DFT results

alpha-CuInSe$_2$, at 2 GPa by HSE06 -> calculated energy gap 0.7 eV [experimental value: CuInSe2 (chalcopyrite, I-42d) at ambient pressure: band gap = 1.02 eV (approximate)]
cubic C$_3$NZr$_4$ (space group #221) by PBE (remark: doubtful: it includes the strain energy of another functional's geometry) -> E$_{form}$ -1.2 eV/atom
orthorhombic HISe$_2$Y$_2$ (space group #25), (010) biaxial strain, ε = -1.5% by PBEsol -> energy relative to the unstrained structure 3.557 meV per atom, average in-plane stress (tensile positive) -1.591 GPa
Zn3InGaO6 (space group R3m), +1% uniaxial strain along [0001] by LDA -> conduction-band effective mass 0.15 m₀ [experimental value: unstrained Zn3InGaO6 (R-3m): electron mass = 0.2 m_e (Seebeck coefficient against carrier density)]
LaYAlScO6 (space group R3) by PBEsol -> calculated minimum direct energy gap 4.144 eV
orthorhombic AgMo (space group #65) by PET-OMat-S (machine-learned potential) (remark: doubtful: it relaxed to a cell whose proportions differ from the given one's by over 8%; without LO-TO splitting) -> top zone-centre optical mode 198 cm^-1
rhombohedral HLiNbO$_6$Ta (space group #146) by mBJ -> conduction-band effective mass 1.96 m₀
α-MoSi2 (space group I4/mmm), -2% biaxial strain in the (110) plane by AM05 -> DOS near E$_F$ (about ±0.2 eV) 0.081 states/eV per atom
tetragonal Co$_8$MoNb$_2$Ta (space group #115) by MACE-MPA-0 (machine-learned potential) -> elastic tensor component C$_{44}$ 82.07 GPa, VRH Poisson's ratio 0.349, longitudinal sound speed in the polycrystalline material 5.713 km s⁻¹, v$_t$ (polycrystal) 2.751 km s⁻¹, elastic Debye temperature θ$_D$ 395.6 K
Rh2O3(II)-type In$_2$O$_3$, under uniaxial strain of -3.6% in the [001] direction by HSE06@PBE -> calculated minimum direct energy gap 2.500 eV [experimental value: unstrained In2O3 (Ia-3): band gap = 2.7 eV]
cubic LiPtSi (space group #216) by MACE-MPA-0 (machine-learned potential) -> average volume per atom 16 Å³/atom
orthorhombic ordered Cd$_{0.5}$Zn$_{0.5}$O (space group #26), (010) biaxial strain, ε = +2.25% by PET-OMat-S (machine-learned potential) -> energy relative to the unstrained structure 5.338 meV per atom, average in-plane stress (tensile positive) 2.613 GPa
monoclinic InO$_7$Si$_2$Y (space group #5) by PBEsol -> calculated minimum direct energy gap 3.403 eV
cubic BiLi$_3$ by r2SCAN+D3(BJ) -> average volume per atom 18 Å³/atom
YAlO3 (space group Pnma), -1% uniaxial strain along [001] by PBEsol -> average volume per atom 10 Å³/atom [experimental value: unstrained YAlO3 (P63/mmc): volume = 12.34 Å³/atom (diffraction)]
tetragonal CdO (space group #136) by LAK -> average volume per atom 18 Å³/atom [experimental value: CdO (Fm-3m): volume = 12.94 Å³/atom (diffraction)]
hexagonal Ti$_7$V (space group #187) by MACE-MPA-0 (machine-learned potential) -> average volume per atom 17 Å³/atom
monoclinic CaCoO$_6$Si$_2$ (space group #15), under uniaxial strain of +2% in the [010] direction by PBEsol+U -> max. atomic spin moment m$_s$ 2.660 μ_B [experimental value: unstrained CaCoO6Si2 (C2/c): ordered moment = 3.3 μB (for Co, neutron powder diffraction)]
orthorhombic AlGa$_2$P$_3$ (space group #44) by PBE -> average volume per atom 21 Å³/atom
hexagonal Cl$_3$CsMg (space group #194) by r2SCAN -> calculated minimum direct energy gap 5.902 eV [experimental value: band gap = 8.5 eV]
In3AuP4 (space group Pmmm) by PET-MAD-S 1.6 (machine-learned potential) -> average volume per atom 21 Å³/atom
orthorhombic Cu$_2$NiSn (space group #38), (001) biaxial strain, ε = -1% by SevenNet-0 (machine-learned potential) -> average volume per atom 14 Å³/atom [experimental value: unstrained Cu2NiSn (Fm-3m): volume = 13.26 Å³/atom (diffraction)]
rhombohedral Be$_3$SSe$_3$Zn (space group #160) by PBE -> elastic tensor component C$_{13}$ 36.01 GPa, elastic tensor component C$_{33}$ 151.1 GPa, elastic tensor component C$_{44}$ 41.39 GPa, VRH Poisson's ratio 0.241, longitudinal sound speed in the polycrystalline material 5.705 km s⁻¹, v$_t$ (polycrystal) 3.332 km s⁻¹
monoclinic As$_3$Sb (space group #6), under uniaxial strain of -1.6% in the [001] direction by PBEsol -> energy relative to the unstrained structure 2.473 meV per atom, uniaxial stress σ (positive in tension) -2.231 GPa
trigonal MgNb$_2$O$_9$Sr$_3$ (space group #164) by revPBE (remark: doubtful) -> direction-averaged hole mass m$_h$ (harmonic mean) 1.301 m₀
hexagonal Ge$_2$Ir$_3$La (space group #191) by AM05 -> average volume per atom 17 Å³/atom
zinc-blende ZnS (space group F-43m) by LDA -> polycrystalline shear modulus in the Voigt-Reuss-Hill approximation 36.92 GPa, aggregate Young's modulus Y (VRH) 96.85 GPa, elastic tensor component C$_{11}$ 115.7 GPa, elastic tensor component C$_{12}$ 70.64 GPa, elastic tensor component C$_{44}$ 51.41 GPa [experimental value: shear modulus = 31.5 GPa (sphalerite, 298 K), Young's modulus = 74.5 GPa (zinc blende), C11 = 104 GPa (cubic, single crystal), C12 = 66.6 GPa (zincblende), C44 = 44.83 GPa (cubic, single crystal, 300 K, ultrasonic)]
LiPdGa2 (space group Fm-3m) by WC -> lowest Γ-point phonon frequency excluding acoustic modes (imaginary reported as negative) 133.1 cm^-1
galena (PbS), under uniaxial strain of +3% in the [110] direction by PBE -> calculated energy gap 0.3 eV [experimental value: unstrained PbS (Fm-3m): band gap = 0.41 eV (direct)]
monoclinic Cl$_2$Mn (space group #12) by LDA -> average volume per atom 21 Å³/atom
tetragonal BaSe$_3$ (space group #113), (001) biaxial strain, ε = +2.25% by r2SCAN -> unit-cell edge length a 7.520 Å, c-axis lattice parameter 4.222 Å, volumetric mass density 5.205 g/cc, average nearest-neighbor distance 2.646 Å, shortest Ba–neighbor distance in the first coordination shell 3.419 Å, distance from barium to the furthest atom in its first coordination sphere 4.222 Å [experimental value: unstrained BaSe3 (BaS3 type, P-421m): density = 5.52 g/cm³ (X-ray powder diffraction); unstrained BaSe3 (P-421m): a = 7.28, c = 4.25 Å (powder, Guinier X-ray diffraction)]
GdBGeO5 (space group P31) by PBE+U -> average volume per atom 12 Å³/atom